InCuTe2 (Pmn21) by r2SCAN+D3(BJ) -> volume per atom 29.9 Å^3/atom; vs lab value: InCuTe2 (I-42d): volume 29.33 Å³/atom (diffraction)
AlPd2Mg (Fm-3m) by MS2 -> enthalpy of formation -0.82 eV per atom
In2Co2LaB (P4/mmm) by PBEsol+DMFT -> maximum PM-phase persistent d-shell moment 0.418 Bohr magnetons, largest instantaneous d-shell moment m_inst 1.459 Bohr magnetons, QP mass enhancement 1.605
SnHgAs2 (I-42d) by r2SCAN meta-GGA -> volume per atom 28.5 Å^3/atom
BiZnS2I (C2/m) by r2SCAN meta-GGA -> computed smallest direct gap 2.357 eV
PbGe3Si8 (P3m1) by rev-vdW-DF2 -> DOS within ~0.4 eV of E_F 0.106 states/eV per atom
GaIn3P2Sb2 (C2), under biaxial strain of +3% in the (100) plane by DFT (PBEsol) (remark: without LO-TO splitting) -> highest-frequency Γ mode without LO–TO splitting 319 1/cm
1T-HfSe2 (P-3m1), -0.75% biaxial strain in the (0001) plane by PET-OMat-S+D3(BJ) (machine-learned potential) -> volume per atom 24.0 Å^3/atom
bct Si (I4/mmm), +1.5% [001] uniaxial strain by WC -> energy relative to the unstrained structure 2.374 meV/atom, longitudinal stress in uniaxial tension (+) or compression (−) 2.354 GPa
InGaSSe (P63mc) by HSE06+D3 -> computed smallest direct gap 1.653 eV
CuSr6N (C2/m) by r2SCAN meta-GGA -> DOS within ~0.2 eV of E_F 0.712 states/eV per atom
Zn4Cd4S7Se (P3m1) by r2SCAN meta-GGA (remark: without LO-TO splitting) -> highest-frequency Γ mode without LO–TO splitting 339 1/cm
SnCu4SiS6 (Cm), under biaxial strain of -3.6% in the (001) plane by DD-PBE0 -> computed smallest direct gap 1.172 eV; vs lab value: unstrained Cu2Sn0.5Si0.5S3 (alloy, Cc): band gap 1.4 eV
PbRb2Cl6 (Fm-3m) by DFT-LDA -> enthalpy of formation -1.64 eV per atom; vs lab value: formation enthalpy -1293 kJ/mol (single crystal, 298 K)
CdMgTe2 (Pmn21) by SevenNet-l3i5 (machine-learned potential) -> enthalpy of formation -0.67 eV per atom
GaP (P42/mnm) by DFT (PBEsol) -> volume per atom 21.2 Å^3/atom; vs lab value: GaP (F-43m): volume 20.24 Å³/atom (diffraction)
GaAl3Fe2 (C2), under biaxial strain of +0.5% in the (001) plane by DFT (PBEsol) (remark: without LO-TO splitting) -> highest-frequency Γ mode without LO–TO splitting 483 1/cm
Al4GaInP6 (P3m1), under biaxial strain of -3% in the (0001) plane by MS0 -> computed band gap E_g 1.14 eV
Al3AgTi2 (R-3m) by HSE06 hybrid DFT -> enthalpy of formation -0.31 eV per atom
MoW4C4 (I4/m) by r2SCAN+rVV10 -> DOS within ~0.2 eV of E_F 0.543 states/eV per atom
GaBiO3 (Cm) by HSE06 hybrid DFT -> computed band gap E_g 3.45 eV
BiInLu2O6 (R3) by DFT (PBEsol) -> static dielectric constant ε_0 21.4
Rb2LuScS4 (P-3m1) by r2SCAN meta-GGA -> enthalpy of formation -2.07 eV per atom
BaSr3O4 (Cmmm) by r2SCAN meta-GGA -> enthalpy of formation -2.90 eV per atom